Simulation summary

We ran HSE06 hybrid DFT on β-tin(II) sulfide in Cmcm and found that its calculated min. direct gap is 1.229 eV and its hole conductivity effective mass (directional harmonic mean) is 0.136 m0. Experiment gives SnS (orthorhombic, Pnma) a smallest direct gap of 1.3 eV (bulk) and a hole mass of 0.95 m_e (density-of-states).
We ran SCAN0 on SiSe$_{2}$ (silicon diselenide) in Ibam and found that its calculated min. direct gap is 4.023 eV.
When C18H18Br2N2O2 in P-1 (at 1 GPa) is calculated with HSE06+D3(BJ), the calculated min. direct gap is 4.400 eV and the hole conductivity effective mass (directional harmonic mean) is 2.877 m0.
When C$_{6}$FeGe$_{2}$N$_{6}$ in P$\bar{3}$ is calculated with RS-DDH (remark: doubtful: the cell's symmetry or starting geometry may have kept it from a lower structure), the calculated min. direct gap is 6.218 eV.
When HgWO$_{4}$ (mercury(II) tungstate) in I4$_{1}$/a is calculated with HSE06 hybrid DFT, the calculated min. direct gap is 3.523 eV.
When MgNa$_{2}$Se$_{4}$Si in I$\bar{4}$2m is calculated with HSE06 hybrid DFT, the calculated min. direct gap is 2.895 eV and the hole conductivity effective mass (directional harmonic mean) is 1.070 m0.
When bcc Ar in Im-3m (at 4 GPa) is calculated with WC, the calculated min. direct gap is 9.061 eV. In the lab, Ar (fcc, Fm-3m) at ambient pressure shows a band gap of 14.2 eV.
When GaAlSe3 in Cmc21 (+1% uniaxial strain along [001]) is calculated with HSE06+D3(BJ), the calculated min. direct gap is 1.793 eV.
When C$_{14}$H$_{14}$Br$_{2}$N$_{2}$OZn in P$\bar{1}$ is calculated with rVV10, the calculated min. direct gap is 1.925 eV.
We ran HSE06 hybrid DFT on Pb2CdZnSe4 in Pm and found that its calculated min. direct gap is 2.391 eV.
When chalcopyrite copper gallium disulfide (biaxial ε$_{∥}$ = -3.6%, (110) plane) is calculated with B1WC, the calculated min. direct gap is 2.201 eV. Experiment gives unstrained CuGaS2 (I-42d) a band gap of 2.5 eV (10 K, free-exciton photoluminescence).
We ran HSE12 on Ga$_{2}$SSe$_{2}$ in P$\bar{3}$m1 and found that its calculated min. direct gap is 1.309 eV.
We ran DFT-LDA on C$_{5}$H$_{3}$ClN$_{2}$O$_{2}$ in P1 (pressure: 8 GPa) and found that its calculated min. direct gap is 2.239 eV.
When CdCl$_{12}$Cs$_{4}$Sc$_{2}$ in R$\bar{3}$m is calculated with B3LYP, the calculated min. direct gap is 5.321 eV.
We ran HSE06 hybrid DFT on spinel cadmium indate in Fd$\bar{3}$m (pressure: 4 GPa) and found that its calculated min. direct gap is 2.727 eV.
When BaHf$_{2}$O$_{6}$Sr in R3m is calculated with BEEF-vdW (remark: doubtful), the calculated min. direct gap is 3.778 eV.